r²SCAN+D3(BJ) predicts that beta-H2CdO2 (-2.4% biaxial strain in the (0001) plane) has a calculated band gap of 2.39 eV. Experiment gives H2CdO2 (P-3m1) a band gap of 4.45 eV (nanostructure, 40 nm, optical absorption). DFT (LDA) gives epsilon-TaN (P-62m) (at 9 GPa) a calculated band gap of 0.00 eV. Experiment gives TaN (ε, hexagonal, P-62m) at ambient pressure a band gap of 0 eV (a metal, no gap). PBE0 gives zinc-blende BP (at 10 GPa) a calculated band gap of 2.61 eV. When BP (F-43m) at ambient pressure is measured, the band gap is 2.0 eV (298 K). DFT (LDA) gives wurtzite ZnO a calculated band gap of 0.79 eV. Experimentally, ZnO (P63mc) has a band gap of 3.3 eV (298 K).